LDA gives fcc Ti (+3% biaxial strain in the (110) plane, other dimensions held) a computed energy band gap of 0.0 eV. As measured, unstrained Ti (P63/mmc) has a band gap of 0 eV (a metal, no gap).